{"formula": "tetragonal Pb6ZrO8", "sg": "I4/mmm, No. 139", "xc": "r²SCAN", "shear modulus [GPa]": 21, "Young's modulus [GPa]": 52}
{"formula": "orthorhombic LaRh3O6", "sg": "Cmcm, No. 63", "xc": "r²SCAN", "shear modulus [GPa]": 56, "Young's modulus [GPa]": 148}
{"formula": "rhombohedral Li3Pt4Ge", "sg": "R-3m, No. 166", "xc": "r²SCAN", "shear modulus [GPa]": 69, "Young's modulus [GPa]": 179}
{"formula": "tetragonal GeAs2 (germanium diarsenide)", "sg": "P-421m, No. 113", "xc": "r²SCAN", "shear modulus [GPa]": 22, "Young's modulus [GPa]": 50}
{"formula": "tetragonal pentamolybdenum trisilicide", "sg": "I4/mcm, No. 140", "experiment": "shear modulus 126 GPa (single crystal, average of single-crystal elastic constants), Young's modulus 323 GPa", "xc": "r²SCAN", "shear modulus [GPa]": 131, "Young's modulus [GPa]": 337}
{"formula": "ScZr2N3", "sg": "P63mc", "xc": "PBEsol", "shear modulus [GPa]": 174, "Young's modulus [GPa]": 422}
{"formula": "rhombohedral Cu3ZnMnS5", "sg": "R3m, No. 160", "xc": "r²SCAN", "shear modulus [GPa]": 21, "Young's modulus [GPa]": 59}
{"formula": "SiSe2", "sg": "I-42d", "xc": "r2SCAN+rVV10", "shear modulus [GPa]": 18, "Young's modulus [GPa]": 45}